DFT (PBE) predicts that ZrSnO4 (Cmmm) has a calculated direct band gap of 2.111 eV.

Experiment gives ZnS (P63mc) a band gap of 3.87 eV. GW (G0W0@PBE) predicts that wurtzite ZnS (P63mc) has a calculated direct band gap of 3.163 eV.